Calculated properties

Q: What does PBEsol give for Ti3CN2 (space group P-3m1)?
A: The density of states within about 0.2 eV of the Fermi energy is 0.371 states/eV per atom, the polycrystalline shear modulus in the Voigt-Reuss-Hill approximation is 206.2 GPa, the polycrystalline Young's modulus (Hill) is 499.8 GPa, the C11 is 555.0 GPa, the C12 is 146.5 GPa and the C13 is 166.3 GPa.

Task: estimate the AM05 result for BaAu2P4 (space group I4/mmm).
Answer: volume per atom 21 Å³/atom
Experimentally, BaAu2P4 (Fddd) has a volume of 22.54 Å³/atom (293 K, diffraction).

Task: estimate the PBEsol result for ScBi2O4Br (space group P4/mmm, #123).
Answer: min. optical phonon freq. at Γ (imag. as negative) 50.32 1/cm, mean high-frequency relative permittivity 6.434 and polarization-averaged long-wavelength refractive index 2.537

Q: What does rSCAN give for Sr4ZrPb3O12 (space group P-1, #2) (remark: doubtful: it includes the strain energy of another functional's geometry)?
A: The mixing energy relative to SrZrO3 and SrPbO3 in the Pnma structure is 1.534 meV/atom.

Task: estimate the LDA result for Zn2SSe (space group P-4m2) (at 4.5 GPa).
Answer: calculated Eg^dir 1.811 eV

Q: What does TM give for ZrS (space group P4/nmm) (+1.6% biaxial strain in the (110) plane, other dimensions held)?
A: The density of states within about 0.2 eV of the Fermi energy is 0.699 states/eV per atom, the energy relative to the unstrained structure is 8.946 meV/atom and the average of the two in-plane principal stresses (tension taken as positive) is 4.764 GPa.

Task: estimate the r2SCAN+D3(BJ) result for HfSnPtS6 (space group P3m1, #156).
Answer: heat of formation -1.0 eV per atom

Task: estimate the HSE06 result for RbSbCl3F (space group P1).
Answer: calculated Eg^dir 4.715 eV, polycrystalline shear modulus in the Voigt-Reuss-Hill approximation 2.97 GPa, polycrystalline Young's modulus (Hill) 7.98 GPa, Poisson's ratio (Voigt–Reuss–Hill average) 0.342, vL (polycrystal) 2.114 km s⁻¹ and aggregate shear-wave velocity VS 1.035 km s⁻¹